First-principles data

Calculations on ordered SnSe0.5S0.5 [Pmc21] (temperature: 900, bands: hse06, carriers: holes, doping: 19) with phonons at Γ and the response to a field (r²SCAN+rVV10) yield a DC dielectric constant specified in the AMSET settings of 30.0 and a ħω_po of 25 meV. Calculations on Tl3TaS2(0001) surface [P-6m2] with r²SCAN+rVV10 yield a surface energy of 0.36 J/m2. Calculations on AgCuO2 [R-3m] with r²SCAN+U yield a V/N of 11.7 Å³/atom. Experiment gives AgCuO2 (R-3m) a volume of 12.39 Å³/atom (diffraction). Calculations on sulvanite-type copper tantalum telluride (temperature: 300, bands: hse06, carriers: holes, doping: 19) with AMSET without the carriers' screening of phonons (r²SCAN's bands fitted to HSE06's, with spin-orbit coupling) yield a Seebeck coefficient calculated with AMSET at 300 K and a hole concentration of 10¹⁹ cm⁻³ of 261 uV/K. Calculations on La4O [Pm-3m] with r²SCAN+rVV10 yield a theoretical density of 6.88 g/cm3, an E_compound − E_competing phases of 18 meV/atom, an E_coh per atom of 5.19 eV atom⁻¹ and a total density of states (TDOS) at EF of 1.07 per eV per atom. With r2SCAN meta-GGA, we obtain for Bi3Rh3O11(0001) surface [P-3m1] a surface energy of 0.73 J/m2. With r2SCAN meta-GGA, we obtain for the (100) surface of Fe7Ni8Ga [I4/mmm] a surface energy of 2.40 J/m2. Calculations on TiVC2 [R-3m] with time-dependent r²SCAN yield a position of the main maximum of −Im(1/ε) in TD-DFT of 24.9 eV.